MgO2Zn (P3m1, No. 156) (uniaxial [0001] strain of +2%) was studied in DFT (PBE), where its atomic volume equals 12.5 Å^3/atom.

Co8Mo3Ti (P-4m2, No. 115) (under biaxial strain of +1% in the (001) plane) was studied in PET-OMat-S (machine-learned potential), where its strain energy per atom equals 2.719 meV per atom and its average in-plane stress (tensile positive) equals 3.552 GPa.

Within DFT (PBE), lanthanum aluminium oxide (P3m1, No. 156) (remark: without LO-TO splitting) is found to have a maximum zone-center phonon frequency (no LO-TO splitting) of 729 1/cm.

Within DFT (PBEsol), Li2SrGa2 (I4/mmm) (+2% biaxial strain in the (001) plane) (remark: without LO-TO splitting) is found to have a maximum zone-center phonon frequency (no LO-TO splitting) of 339 1/cm.

Within GW (G0W0@PBE), LiScS2 (P-6m2) is found to have a theoretical band gap of 2.54 eV.

Within HSEsol, 1T-ZrSe2 (P-3m1) is found to have a theoretical minimum vertical band gap of 1.758 eV. Experimentally, it has a smallest direct gap of 1.61 eV.

GeN2OSi (P2_1, No. 4) was studied in DFT (PBE), where its minimum first-shell coordination distance d_min of Si equals 1.640 Å and its longest Si bond length in the first coordination shell equals 1.747 Å.

Within DFT (PBE), MoN3Ti2 (P-3m1, No. 164) is found to have a formation energy of -1.21 eV atom⁻¹.